First-principles data

* ilmenite MgSnO₃: Boltzmann equation in the hybrid HSE06 share of the lattice thermal conductivity that is tunnelling between modes at 300 K by the Boltzmann equation in HSE06 2.33 %, ratio of the best direction's lattice thermal conductivity to the worst's at 300 K by the Boltzmann equation in HSE06 1.10, lattice thermal conductivity in its worst direction at 300 K by the Boltzmann equation in HSE06 11.99 W/(m K), mean width of the phonons, as a share of their frequency, at 300 K by the Boltzmann equation in HSE06 1.35 %, mean lattice thermal conductivity in HSE06 at 300 K 12.8 W/(m K) [experimental value: MgSnO3 (phase not stated): thermal conductivity = 0.0761 W/(cm K) (317.3 K, bulk density 5.18 g/cm3, water absorption 0.26%)]
* PtTeO₄ (No. 15): Boltzmann equation in the hybrid HSE06 share of the lattice thermal conductivity that is tunnelling between modes at 300 K by the Boltzmann equation in HSE06 2.04 %, ratio of the best direction's lattice thermal conductivity to the worst's at 300 K by the Boltzmann equation in HSE06 2.30, lattice thermal conductivity in its worst direction at 300 K by the Boltzmann equation in HSE06 4.86 W/(m K), mean width of the phonons, as a share of their frequency, in HSE06 at 300 K 1.7 %, mean lattice thermal conductivity in HSE06 at 300 K 7.9 W/(m K)
* Ac2O3 (P-3m1): Boltzmann equation in the hybrid HSE06 share of the lattice thermal conductivity that is tunnelling between modes at 300 K by the Boltzmann equation in HSE06 6.90 %, ratio of the lattice thermal conductivity in HSE06 at 300 K in the best direction to that in the worst 1.17, lattice thermal conductivity in HSE06 at 300 K in the worst direction 2.75 W/(m K), mean width of the phonons, as a share of their frequency, in HSE06 at 300 K 4.1 %, mean lattice thermal conductivity at 300 K by the Boltzmann equation in HSE06 3.06 W/(m K)
* LuAlO3 (Pnma): Boltzmann equation in the hybrid HSE06 share of the lattice thermal conductivity that is tunnelling between modes at 300 K by the Boltzmann equation in HSE06 4.92 %, ratio of the best direction's lattice thermal conductivity to the worst's at 300 K by the Boltzmann equation in HSE06 1.13, lattice thermal conductivity in its worst direction at 300 K by the Boltzmann equation in HSE06 9.79 W/(m K), mean width of the phonons, as a share of their frequency, in HSE06 at 300 K 1.5 %, mean lattice thermal conductivity at 300 K by the Boltzmann equation in HSE06 10.61 W/(m K) [experimental value: thermal conductivity = 11 W/(m K) (perovskite, single crystal, undoped, approximate literature average)]
* Sr3Ni2O5 (Immm): Boltzmann equation in the hybrid HSE06 share of the lattice thermal conductivity that is tunnelling between modes at 300 K by the Boltzmann equation in HSE06 4.20 %, ratio of the best direction's lattice thermal conductivity to the worst's at 300 K by the Boltzmann equation in HSE06 1.69, lattice thermal conductivity in its worst direction at 300 K by the Boltzmann equation in HSE06 5.85 W/(m K), mean width of the phonons, as a share of their frequency, in HSE06 at 300 K 2.2 %, mean lattice thermal conductivity in HSE06 at 300 K 7.34 W/(m K)
* ScGaO₃ (No. 185): Boltzmann equation in the hybrid HSE06 share of the lattice thermal conductivity that is tunnelling between modes at 300 K by the Boltzmann equation in HSE06 7.15 %, ratio of the best direction's lattice thermal conductivity to the worst's at 300 K by the Boltzmann equation in HSE06 1.03, lattice thermal conductivity in HSE06 at 300 K in the worst direction 11.75 W/(m K), mean width of the phonons, as a share of their frequency, at 300 K by the Boltzmann equation in HSE06 1.91 %, mean lattice thermal conductivity at 300 K by the Boltzmann equation in HSE06 11.86 W/(m K)
* Mg₂OS (No. 59): Boltzmann equation in the hybrid HSE06 share of the lattice thermal conductivity that is tunnelling between modes at 300 K by the Boltzmann equation in HSE06 5.08 %, ratio of the best direction's lattice thermal conductivity to the worst's at 300 K by the Boltzmann equation in HSE06 1.90, lattice thermal conductivity in its worst direction at 300 K by the Boltzmann equation in HSE06 5.89 W/(m K), mean width of the phonons, as a share of their frequency, at 300 K by the Boltzmann equation in HSE06 1.86 %, mean lattice thermal conductivity at 300 K by the Boltzmann equation in HSE06 8.17 W/(m K), mean lattice thermal conductivity in HSE06 at 300 K in grains of 20 nm 4.74 W/(m K)
* ordered Mg₀.₈Hg₀.₂S (No. 160): Boltzmann equation in the hybrid HSE06 share of the lattice thermal conductivity that is tunnelling between modes at 300 K by the Boltzmann equation in HSE06 2.22 %, ratio of the best direction's lattice thermal conductivity to the worst's at 300 K by the Boltzmann equation in HSE06 7.18, lattice thermal conductivity in its worst direction at 300 K by the Boltzmann equation in HSE06 1.49 W/(m K), mean width of the phonons, as a share of their frequency, at 300 K by the Boltzmann equation in HSE06 1.73 %, mean lattice thermal conductivity in HSE06 at 300 K 7.6 W/(m K)
* Al3O3N (R-3m): Boltzmann equation in the hybrid HSE06 share of the lattice thermal conductivity that is tunnelling between modes at 300 K by the Boltzmann equation in HSE06 2.00 %, ratio of the best direction's lattice thermal conductivity to the worst's at 300 K by the Boltzmann equation in HSE06 1.10, lattice thermal conductivity in its worst direction at 300 K by the Boltzmann equation in HSE06 40.24 W/(m K), mean width of the phonons, as a share of their frequency, at 300 K by the Boltzmann equation in HSE06 0.70 %, mean lattice thermal conductivity in HSE06 at 300 K 41.6 W/(m K)
* SrVTeO6 (P312): Boltzmann equation in the hybrid HSE06 share of the lattice thermal conductivity that is tunnelling between modes at 300 K by the Boltzmann equation in HSE06 8.50 %, mean width of the phonons, as a share of their frequency, at 300 K by the Boltzmann equation in HSE06 3.27 %
* CaHgO2 (R-3m): Boltzmann equation in the hybrid HSE06 share of the lattice thermal conductivity that is tunnelling between modes at 300 K by the Boltzmann equation in HSE06 1.23 %, ratio of the best direction's lattice thermal conductivity to the worst's at 300 K by the Boltzmann equation in HSE06 1.58, lattice thermal conductivity in its worst direction at 300 K by the Boltzmann equation in HSE06 11.67 W/(m K), mean width of the phonons, as a share of their frequency, at 300 K by the Boltzmann equation in HSE06 2.09 %, mean lattice thermal conductivity in HSE06 at 300 K 13.94 W/(m K)
* CaSc2O4 (Pnma): Boltzmann equation in the hybrid HSE06 share of the lattice thermal conductivity that is tunnelling between modes at 300 K by the Boltzmann equation in HSE06 10.39 %, ratio of the lattice thermal conductivity in HSE06 at 300 K in the best direction to that in the worst 2.37, lattice thermal conductivity in HSE06 at 300 K in the worst direction 4.61 W/(m K), mean width of the phonons, as a share of their frequency, in HSE06 at 300 K 1.9 %, mean lattice thermal conductivity at 300 K by the Boltzmann equation in HSE06 6.76 W/(m K)
* Y₃O₄Cl (No. 63): Boltzmann equation in the hybrid HSE06 share of the lattice thermal conductivity that is tunnelling between modes at 300 K by the Boltzmann equation in HSE06 9.44 %, mean width of the phonons, as a share of their frequency, at 300 K by the Boltzmann equation in HSE06 3.11 %, mean lattice thermal conductivity in HSE06 at 300 K 3.9 W/(m K)
* ilmenite ZnSnO₃: Boltzmann equation in the hybrid HSE06 share of the lattice thermal conductivity that is tunnelling between modes at 300 K by the Boltzmann equation in HSE06 5.55 %, ratio of the best direction's lattice thermal conductivity to the worst's at 300 K by the Boltzmann equation in HSE06 1.44, lattice thermal conductivity in its worst direction at 300 K by the Boltzmann equation in HSE06 5.05 W/(m K), mean width of the phonons, as a share of their frequency, in HSE06 at 300 K 2.4 %, mean lattice thermal conductivity at 300 K by the Boltzmann equation in HSE06 6.52 W/(m K)
* MgZrN₂ (No. 141): Boltzmann equation in the hybrid HSE06 share of the lattice thermal conductivity that is tunnelling between modes at 300 K by the Boltzmann equation in HSE06 3.59 %, ratio of the best direction's lattice thermal conductivity to the worst's at 300 K by the Boltzmann equation in HSE06 1.23, lattice thermal conductivity in its worst direction at 300 K by the Boltzmann equation in HSE06 11.03 W/(m K), mean width of the phonons, as a share of their frequency, at 300 K by the Boltzmann equation in HSE06 1.72 %, mean lattice thermal conductivity in HSE06 at 300 K 12.7 W/(m K)
* dolomite-type SrSn(BO₃)₂: Boltzmann equation in the hybrid HSE06 share of the lattice thermal conductivity that is tunnelling between modes at 300 K by the Boltzmann equation in HSE06 2.81 %, ratio of the best direction's lattice thermal conductivity to the worst's at 300 K by the Boltzmann equation in HSE06 1.66, lattice thermal conductivity in its worst direction at 300 K by the Boltzmann equation in HSE06 5.39 W/(m K), mean width of the phonons, as a share of their frequency, at 300 K by the Boltzmann equation in HSE06 1.39 %, mean lattice thermal conductivity in HSE06 at 300 K 7.75 W/(m K)
* SrMg₂Ga₂N₄ (No. 8): Boltzmann equation in the hybrid HSE06 share of the lattice thermal conductivity that is tunnelling between modes at 300 K by the Boltzmann equation in HSE06 1.98 %, ratio of the best direction's lattice thermal conductivity to the worst's at 300 K by the Boltzmann equation in HSE06 2.00, lattice thermal conductivity in its worst direction at 300 K by the Boltzmann equation in HSE06 6.56 W/(m K), mean width of the phonons, as a share of their frequency, at 300 K by the Boltzmann equation in HSE06 1.19 %, mean lattice thermal conductivity in HSE06 at 300 K 9 W/(m K)
* Cu₂Al₂Se₃S (No. 5): Boltzmann equation in the hybrid HSE06 share of the lattice thermal conductivity that is tunnelling between modes at 300 K by the Boltzmann equation in HSE06 1.87 %, ratio of the best direction's lattice thermal conductivity to the worst's at 300 K by the Boltzmann equation in HSE06 1.08, lattice thermal conductivity in its worst direction at 300 K by the Boltzmann equation in HSE06 5.29 W/(m K), mean width of the phonons, as a share of their frequency, at 300 K by the Boltzmann equation in HSE06 2.55 %, mean lattice thermal conductivity in HSE06 at 300 K 5.49 W/(m K)
* CaO: Boltzmann equation in the hybrid HSE06 share of the lattice thermal conductivity that is tunnelling between modes at 300 K by the Boltzmann equation in HSE06 0.61 %, ratio of the best direction's lattice thermal conductivity to the worst's at 300 K by the Boltzmann equation in HSE06 1.00, lattice thermal conductivity in its worst direction at 300 K by the Boltzmann equation in HSE06 25.48 W/(m K), mean width of the phonons, as a share of their frequency, in HSE06 at 300 K 1.6 %, mean lattice thermal conductivity in HSE06 at 300 K 25.48 W/(m K) [experimental value: thermal conductivity = 30 W/(m K) (300 K)]
* Ca₄As₂O₉ (No. 165): Boltzmann equation in the hybrid HSE06 share of the lattice thermal conductivity that is tunnelling between modes at 300 K by the Boltzmann equation in HSE06 27.44 %, ratio of the best direction's lattice thermal conductivity to the worst's at 300 K by the Boltzmann equation in HSE06 1.12, lattice thermal conductivity in its worst direction at 300 K by the Boltzmann equation in HSE06 2.41 W/(m K), mean width of the phonons, as a share of their frequency, in HSE06 at 300 K 4.4 %, mean lattice thermal conductivity in HSE06 at 300 K 2.5 W/(m K)
* Na₂Se₂O₇ (No. 2): Boltzmann equation in the hybrid HSE06 share of the lattice thermal conductivity that is tunnelling between modes at 300 K by the Boltzmann equation in HSE06 38.00 %, ratio of the best direction's lattice thermal conductivity to the worst's at 300 K by the Boltzmann equation in HSE06 1.68, lattice thermal conductivity in its worst direction at 300 K by the Boltzmann equation in HSE06 0.62 W/(m K), mean width of the phonons, as a share of their frequency, at 300 K by the Boltzmann equation in HSE06 7.60 %, mean lattice thermal conductivity in HSE06 at 300 K 0.85 W/(m K)
* ZnAlSbTe (No. 160): Boltzmann equation in the hybrid HSE06 share of the lattice thermal conductivity that is tunnelling between modes at 300 K by the Boltzmann equation in HSE06 0.26 %, ratio of the lattice thermal conductivity in HSE06 at 300 K in the best direction to that in the worst 1.13, lattice thermal conductivity in HSE06 at 300 K in the worst direction 14.23 W/(m K), mean width of the phonons, as a share of their frequency, in HSE06 at 300 K 0.6 %, mean lattice thermal conductivity at 300 K by the Boltzmann equation in HSE06 15.44 W/(m K)
* Rb₂SiS₃ (No. 12): Boltzmann equation in the hybrid HSE06 share of the lattice thermal conductivity that is tunnelling between modes at 300 K by the Boltzmann equation in HSE06 28.17 %, ratio of the best direction's lattice thermal conductivity to the worst's at 300 K by the Boltzmann equation in HSE06 1.27, lattice thermal conductivity in HSE06 at 300 K in the worst direction 0.419 W/(m K), mean width of the phonons, as a share of their frequency, at 300 K by the Boltzmann equation in HSE06 7.47 %, mean lattice thermal conductivity at 300 K by the Boltzmann equation in HSE06 0.49 W/(m K)
* TiV₂O₄ (No. 227): Boltzmann equation in the hybrid HSE06 share of the lattice thermal conductivity that is tunnelling between modes at 300 K by the Boltzmann equation in HSE06 2.09 %, mean width of the phonons, as a share of their frequency, at 300 K by the Boltzmann equation in HSE06 0.94 %
* Ca2V3O8 (C2/m): Boltzmann equation in the hybrid HSE06 share of the lattice thermal conductivity that is tunnelling between modes at 300 K by the Boltzmann equation in HSE06 12.45 %, mean width of the phonons, as a share of their frequency, in HSE06 at 300 K 4.2 %
* Pr2CuFeO6 (P21/c): Boltzmann equation in the hybrid HSE06 share of the lattice thermal conductivity that is tunnelling between modes at 300 K by the Boltzmann equation in HSE06 8.99 %, mean width of the phonons, as a share of their frequency, at 300 K by the Boltzmann equation in HSE06 2.49 %
* LaTa3O9 (Pnma): Boltzmann equation in the hybrid HSE06 share of the lattice thermal conductivity that is tunnelling between modes at 300 K by the Boltzmann equation in HSE06 23.73 %, mean width of the phonons, as a share of their frequency, at 300 K by the Boltzmann equation in HSE06 2.65 %
* Ca₅Si₂N₆ (No. 15): Boltzmann equation in the hybrid HSE06 share of the lattice thermal conductivity that is tunnelling between modes at 300 K by the Boltzmann equation in HSE06 27.70 %, ratio of the best direction's lattice thermal conductivity to the worst's at 300 K by the Boltzmann equation in HSE06 1.27, lattice thermal conductivity in its worst direction at 300 K by the Boltzmann equation in HSE06 2.09 W/(m K), mean width of the phonons, as a share of their frequency, at 300 K by the Boltzmann equation in HSE06 2.65 %, mean lattice thermal conductivity in HSE06 at 300 K 2.3 W/(m K)
* Ho2O2(SO4) (C2/c): Boltzmann equation in the hybrid HSE06 share of the lattice thermal conductivity that is tunnelling between modes at 300 K by the Boltzmann equation in HSE06 10.19 %, ratio of the best direction's lattice thermal conductivity to the worst's at 300 K by the Boltzmann equation in HSE06 2.44, lattice thermal conductivity in its worst direction at 300 K by the Boltzmann equation in HSE06 1.77 W/(m K), mean width of the phonons, as a share of their frequency, at 300 K by the Boltzmann equation in HSE06 2.07 %, mean lattice thermal conductivity in HSE06 at 300 K 3.26 W/(m K)
* Mg₂GaCr₃S₈ (No. 166): Boltzmann equation in the hybrid HSE06 share of the lattice thermal conductivity that is tunnelling between modes at 300 K by the Boltzmann equation in HSE06 2.65 %, mean width of the phonons, as a share of their frequency, at 300 K by the Boltzmann equation in HSE06 0.87 %
* MgZn₂BeO₄ (No. 121): Boltzmann equation in the hybrid HSE06 share of the lattice thermal conductivity that is tunnelling between modes at 300 K by the Boltzmann equation in HSE06 1.00 %, ratio of the best direction's lattice thermal conductivity to the worst's at 300 K by the Boltzmann equation in HSE06 1.17, lattice thermal conductivity in its worst direction at 300 K by the Boltzmann equation in HSE06 26.70 W/(m K), mean width of the phonons, as a share of their frequency, at 300 K by the Boltzmann equation in HSE06 0.70 %, mean lattice thermal conductivity in HSE06 at 300 K 29.75 W/(m K)
* Ca₄PtO₆ (No. 167): Boltzmann equation in the hybrid HSE06 share of the lattice thermal conductivity that is tunnelling between modes at 300 K by the Boltzmann equation in HSE06 15.41 %, ratio of the best direction's lattice thermal conductivity to the worst's at 300 K by the Boltzmann equation in HSE06 1.61, lattice thermal conductivity in its worst direction at 300 K by the Boltzmann equation in HSE06 3.07 W/(m K), mean width of the phonons, as a share of their frequency, at 300 K by the Boltzmann equation in HSE06 2.49 %, mean lattice thermal conductivity in HSE06 at 300 K 3.7 W/(m K)